YFeSi [Pnma] by r2SCAN -> calculated E<sub>gap</sub> 0.00 eV
ferrosoferric oxide [C2/m] by r²SCAN+U -> calculated E<sub>gap</sub> 1.01 eV
calcium chromite [Pmma] by HSE06 -> calculated E<sub>gap</sub> 4.74 eV
MgGeO<sub>2</sub>(OH)<sub>2</sub> [P2<sub>1</sub>] by HSE06+D3 -> calculated E<sub>gap</sub> 5.68 eV
trimagnesium dibismuthide [R-3] by HSE06 -> calculated E<sub>gap</sub> 0.65 eV; vs measured: Mg3Bi2 (amorphous): optical gap = 0.15 eV (film, possibly lowered by composition fluctuations, optical measurements)
yttrium zirconate [Amm2] by HSE06 -> calculated E<sub>gap</sub> 4.59 eV
LaGa3O6 [C2], no spin by r2SCAN -> calculated E<sub>gap</sub> 2.70 eV
BaTi(BO3)2 [P63/m] by HSE06 -> calculated E<sub>gap</sub> 4.18 eV
TiTa<sub>2</sub>O<sub>7</sub> [C2/c], non-spin-polarized by r²SCAN+rVV10 -> calculated E<sub>gap</sub> 2.76 eV
BiBO3 [R3m] by HSE06 -> calculated E<sub>gap</sub> 4.40 eV
LiCa<sub>2</sub>Mn<sub>2</sub>P<sub>3</sub> [P6<sub>3</sub>/mmc] by HSE06 -> calculated E<sub>gap</sub> 0.69 eV
trilithium hexafluoroaluminate [P-3c1] by r²SCAN0 -> calculated E<sub>gap</sub> 12.18 eV
ordered Mg<sub>0.6</sub>Cd<sub>0.4</sub>O [P2<sub>1</sub>/m] by r2SCAN -> calculated E<sub>gap</sub> 0.09 eV
ZnOs<sub>2</sub>O<sub>6</sub> [P4<sub>2</sub>/mnm] by HSE06 -> calculated E<sub>gap</sub> 1.48 eV
SrNb2O5 [P21] by r2SCAN -> calculated E<sub>gap</sub> 0.00 eV
magnesium telluride [P6<sub>3</sub>/mmc] by an optimally tuned hybrid with spin-orbit coupling -> calculated E<sub>gap</sub> 1.85 eV; vs measured: MgTe (phase not stated): band gap = 3.49 eV
NaMoRe<sub>2</sub>O<sub>6</sub> [P-1] by r²SCAN+rVV10 -> calculated E<sub>gap</sub> 0.81 eV
aluminum orthophosphate [I4/m] by HSE06 -> calculated E<sub>gap</sub> 4.10 eV; vs measured: AlPO4 (phase not stated): optical gap = 8.1 eV
Li4Fe3CoAs4 [Pban] by r2SCAN -> calculated E<sub>gap</sub> 0.00 eV
MnAlSi [Cmcm], no spin by r2SCAN -> calculated E<sub>gap</sub> 0.00 eV
W<sub>2</sub>Fe<sub>6</sub>C [Pmmm] by r2SCAN -> calculated E<sub>gap</sub> 0.00 eV
AgF2 [I212121] by HSE06 -> calculated E<sub>gap</sub> 2.56 eV; vs measured: AgF2 (alpha-AgF2, Pbca): band gap = 2.2 eV (ceramic, spectroscopic ellipsometry)
MgAl3O [P3m1], no spin by r2SCAN -> calculated E<sub>gap</sub> 0.00 eV
Zr<sub>4</sub>TaB<sub>2</sub> [I4/mcm] by r2SCAN -> calculated E<sub>gap</sub> 0.00 eV
Cr3OsO6F2 [P21212] by HSE06 -> calculated E<sub>gap</sub> 1.87 eV
ruthenium diselenide [P2<sub>1</sub>/m] by r²SCAN+rVV10 -> calculated E<sub>gap</sub> 0.17 eV; vs measured: RuSe2 (Pa-3): band gap = 0.9 eV
ZrNbSi<sub>2</sub> [Pmc2<sub>1</sub>] by r2SCAN -> calculated E<sub>gap</sub> 0.00 eV
Mn4CoNi3As4 [P-43m] by r2SCAN -> calculated E<sub>gap</sub> 0.00 eV
ScPS4 [C2/m] by r²SCAN+rVV10 -> calculated E<sub>gap</sub> 1.70 eV
SrPrTc2O5N [C2] by r2SCAN (remark: 4f levels left out) -> calculated E<sub>gap</sub> 0.54 eV
MnNH [P4/nmm] by HSE06 -> calculated E<sub>gap</sub> 2.22 eV
InAlBi2 [R-3m] by r²SCAN+rVV10 -> calculated E<sub>gap</sub> 0.00 eV